compound; space group; system; functional; remark; result; lab value
MgHf2O5; Cmcm; (001) surface, 5.2 Å film; DFT-r2SCAN; -; ionization energy 5.69 eV; -
Fe4Ti3Zr; P4/mmm; neutral vacant Fe site, 32-atom supercell, referenced to the pure elements; DFT-HSE06; doubtful: it includes the strain energy of another functional's geometry; E_form 1.18 eV; -
Ni4PdSc5; P4/mmm; neutral vacant Ni site (site 1 of 2), supercell size: 40 atoms; DFT-r2SCAN; -; "average outward displacement of the defect's nearest neighbors -0.014 angstrom; maximum host-atom displacement 0.113 angstrom"; -
CuAgSrGe2; I-4m2; neutral vacant Sr site, 25-atom supercell, referenced to the pure elements; DFT-HSE06; doubtful: it includes the strain energy of another functional's geometry; E_form 3.93 eV; -
V3Au2; I4/mmm; neutral Au vacancy, 25-atom cell, Au-rich; DFT-PBEsol; -; E_form 1.63 eV; -
KGeH3 (potassium germyl); P2_1/m; -; N12-SX; doubtful; CBM effective mass 0.61 m_0; -
BiAt; C2/m; Se-on-Bi substitution (3-fold site), substitution level 1/12; DFT (LDA); doubtful; substitution energy E_sub 0.01 eV; -
(0 1 0) CuFrAs surface; C2/m; 8.3 Å thick; DFT-r2SCAN; -; density of states within about 0.2 eV of the Fermi energy 0.950 states/eV per atom; -
AuMnLa2N; P4/mmm; -; DFT-HSE06; -; largest single-site spin moment (m_max) 3.684 μ_B; -
TiSc2O5; Cmc2_1; Ca-on-Sc substitution (site 1 of 2), substitution level 1/12; DFT-r2SCAN; -; substitution energy E_sub 4.49 eV; -
HgCdTe2; P2_1/c; 2D sheet, 1L; HSE06+D3(BJ); -; ionization energy 5.87 eV; -
TaTe4 (tantalum tetratelluride); C2/c; Ag-on-Ta substitution, substitution level 1/6; DFT-PBEsol; doubtful; substitution energy E_sub 2.47 eV; -
AuNi4Yb; F-43m; -; DFT-PBEsol; -; "degree of spin polarisation around EF -24.64 %; largest single-site spin moment (m_max) 0.279 μ_B"; -
Al3InP4; P-4m2; neutral In antisite on the Al site (site 1 of 4), 32-atom supercell, referenced to the pure elements; DFT (LDA); doubtful: it includes the strain energy of another functional's geometry; E_form 0.73 eV; -
Ni3Ti2Si4; Cmce; -; DFT-r2SCAN; -; density of states within about 0.4 eV of the Fermi energy 0.439 states/eV per atom; -
Al5InP6; C222; neutral vacant Al site (site 2 of 3), 24-atom supercell, referenced to the pure elements; DFT-PBEsol; doubtful: the cell, or its vacuum, may be too small for this result; E_form 3.96 eV; -
(10-10) Al3PdIr2Zr3 surface; P-62m; 12.3 Å thick; DFT-HSE06; doubtful: it includes the strain energy of another functional's geometry; surface energy 2.32 J/m2; -
Mn3Cr2V4; P-3m1; -; DFT-HSE06; -; density of states within about 0.2 eV of the Fermi energy 0.386 states/eV per atom; -
Hg2SiGeS2; Pc; -; DFT-PBEsol; -; E_f -0.13 eV/atom; -
Fe2CrV; F-43m; -; SevenNet-0 (machine-learned potential); -; E_f -0.05 eV/atom; -
(10-11) Ag2Sc2C surface; R-3m; 11.2 Å thick; DFT-PBEsol; -; calculated band gap 0.00 eV; -
Mo4S6TeSe; P1; -; HSE06+D3; -; Mo2S3Te–Mo2S3Se mixing energy (Cm endmembers as reference) 0.190 meV atom⁻¹; -
orpiment (arsenic trisulfide); -; Br-on-S substitution (site 1 of 3), substitution level 1/24; rVV10; -; substitution energy E_sub 0.44 eV; -
Mn3Nb2Ge; R-3m; Ta-on-Nb substitution, 25% Ta doping; DFT (LDA); -; "density of states within about 0.4 eV of the Fermi energy 1.127 states/eV per atom; degree of spin polarisation around EF 38.19 %; net spin magnetization integrated over the cell 5.074 μ_B; largest single-site spin moment (m_max) 0.908 μ_B"; -
HfCuMgO4; Imma; -; PBEsol+DMFT; -; calculated band gap 4.29 eV; -
Sn2ZnNa2S6; Fdd2; -; DFT-HSE06; -; "lattice parameter a 13.04 angstrom; cell length b 23.89 angstrom; length of lattice vector c 7.389 angstrom"; a = 12.951, b = 23.58, c = 7.285 Å (293 K, diffraction, on the paper's own axes)
matlockite-type PbFI; -; -; HSEsol; -; calculated band gap 2.47 eV; -
(10-10) CoIr5 surface; P-62m; 16.1 Å thick; DFT-r2SCAN; "not the ground state; doubtful: it includes the strain energy of another functional's geometry"; surface energy 3.03 J/m2; -
Zr2Rh2SbAs; P-4m2; -; DFT-HSE06; -; mean atomic volume 19.5 Å³/atom; -
W2SeTe3; Pmc2_1; -; r²SCAN+rVV10; -; E_f -0.20 eV/atom; -
SnZrS3Se; P3m1; Al-on-Sn substitution (site 1 of 2), substitution level 1/6; MACE-MPA-0+D3(BJ) (machine-learned potential); -; substitution energy E_sub -0.83 eV; -
rhombohedral indium monoselenide; -; Sn-on-Se substitution (site 2 of 2), substitution level 1/14; DFT (LDA); -; "net spin magnetization integrated over the cell 0.009 μ_B; largest single-site spin moment (m_max) 0.001 μ_B"; -